Simulation summary

* Mg2HgZnS4 (P3m1): OFR2 cell volume per atom 22.3 Å^3/atom
* Ba2ScBiO6 (R-3): optB88-vdW cell volume per atom 15.0 Å^3/atom
* ZrWS2Te2 (P3m1), under 4 GPa pressure: rVV10 cell volume per atom 22.7 Å^3/atom
* InPS3Se (P1): DFT (PBEsol) cell volume per atom 24.8 Å^3/atom
* Sr4Bi2O (I4/mmm): PBEsol+D3 cell volume per atom 30.0 Å^3/atom
* NiGe (P2_13): AM05 cell volume per atom 12.6 Å^3/atom; vs measured: NiGe (Pnma): volume 13.40 Å³/atom (diffraction)
* YBi3Se4F4 (P3m1): r2SCAN+rVV10+SOC cell volume per atom 21.8 Å^3/atom
* Na2SrCdCl6 (Fm-3m): MACE-MPA-0 (machine-learned potential) cell volume per atom 32.1 Å^3/atom
* MgSnF6 (Fm-3m), at 4 GPa: PET-OMat-S (machine-learned potential) cell volume per atom 15.2 Å^3/atom
* Sc2ZnAl (P4/mmm): hybrid DFT (HSE06) cell volume per atom 19.0 Å^3/atom
* hcp Pt: hybrid DFT (HSE06) cell volume per atom 15.3 Å^3/atom; vs measured: Pt (Fm-3m): volume 15.09 Å³/atom (diffraction)
* Cd2ZnSe3 (I-4m2), under 1.5 GPa pressure: vdW-DF3-opt1 cell volume per atom 25.3 Å^3/atom
* MgSnS3 (Pnma): DFT (r2SCAN) cell volume per atom 20.6 Å^3/atom
* Sn3As4 (P-43m): rev-vdW-DF2 cell volume per atom 28.9 Å^3/atom
* LaNi4Ge (Cmmm): PET-OMat-S (machine-learned potential) cell volume per atom 14.8 Å^3/atom
* LaPt2Au (P4/mmm): vdW-DF3-opt1 cell volume per atom 19.2 Å^3/atom
* Pb2GeSn (R-3m): HISS cell volume per atom 34.2 Å^3/atom
* Ga3AlNSb3 (Pmm2): hybrid DFT (HSE06) cell volume per atom 23.6 Å^3/atom
* In3AlAs3P (R3m): DFT (r2SCAN) cell volume per atom 26.3 Å^3/atom
* InGa7Se6S2 (P3m1), under 0.5 GPa pressure: PET-OMAD-S+D3(BJ) (machine-learned potential) cell volume per atom 22.4 Å^3/atom
* Hg2Mg2STe2Se (Amm2): rSCAN cell volume per atom 30.1 Å^3/atom
* TlSbCl6 (C2/m): DFT (r2SCAN) cell volume per atom 31.6 Å^3/atom
* Y3SbTe2 (Immm): DFT-LDA cell volume per atom 27.6 Å^3/atom
* BaFe2C2 (I4/mmm), biaxial ε∥ = -3%, (001) plane: hybrid DFT (HSE06) cell volume per atom 13.1 Å^3/atom